Simulation summary

Crystal  Space group  System  Method  Remark  Result  measured
LuH2  -  (111) film, about 14 Å thick, with I for the outermost H  PBEsol  -  work function 3.54 eV  -
BaCdAsF  P4/nmm  Cu substituting for Cd, 1 in 8  LDA  -  substitution energy 0.72 eV  -
KRbHg7  P3m1  -  optB86b-vdW  -  density of states within about 0.4 eV of the Fermi level 0.352 states/eV per atom; energy of mixing from Rb2Hg7 and K2Hg7 in the P-3m1 structure 1.127 meV/atom  -
IrPtSi2  P21/m  neutral C interstitial, 32-atom cell  rev-vdW-DF2  -  density of states within about 0.4 eV of the Fermi level 0.195 states/eV per atom  -
ScTlSe2  R-3m  -  PBEsol  -  lattice constant a 3.901 Å; lattice constant c 22.76 Å; density 6.763 g/cm³; mean distance to the nearest neighbour 2.834 Å; shortest distance between two atoms 2.708 Å  a = 3.937, c = 23.194 Å (powder)
Sr2GaTaO6 (strontium gallium tantalate)  I4/m  -  HSE03  -  calculated smallest direct gap 5.429 eV  -
CoAu3  Pm-3m  -  EAM (force field)  not the ground state  volume 15.5 Å³/atom  -
monoclinic hafnium dioxide  P2_1/c  (010) surface plane, 10.4 Å film  PBE  -  surface energy 2.45 J/m2  -